1. HfMg [P-6m2], (11-20) surface, 6.1 Å film: PBE WF 3.5 eV
2. monoclinic ordered Ga0.5Al0.5Sb (010) [Cm, #8], thickness t = 11.0 Å: LDA (remark: doubtful: it includes the strain energy of another functional's geometry) surface energy 0.7 J/m^2
3. rock-salt sodium fluoride (110) [Fm-3m, #225], thickness t = 11.3 Å: RPBE ionization potential (IP) 5.8 eV
4. hexagonal boron nitride (BN) [P-6m2, #187], 2D slab, N = 3 layers: LDA energy of cleavage 0.2 J/m^2
5. triclinic AgAuK2O4 [P-1, #2]: r2SCAN (remark: doubtful: it includes the strain energy of another functional's geometry) KAgO2–KAuO2 mixing energy (P21/c endmembers as reference) -0.404 meV per atom
6. monoclinic AgLiSe (100) [P2_1, #4], thickness t = 4.1 Å: PBEsol surface energy 0.4 J/m^2
7. monoclinic ordered Ga0.25Al0.75P0.25Sb0.5As0.25 [Pm, #6]: PBEsol+D3 orientationally averaged effective hole mass (harmonic average) 0.217 m_0
8. Y2O3 [Pbcn]: PBE mean atomic volume 14 Å3/atom; vs expt.: Y2O3 (Ia-3): volume 15.07 Å³/atom (298 K, diffraction)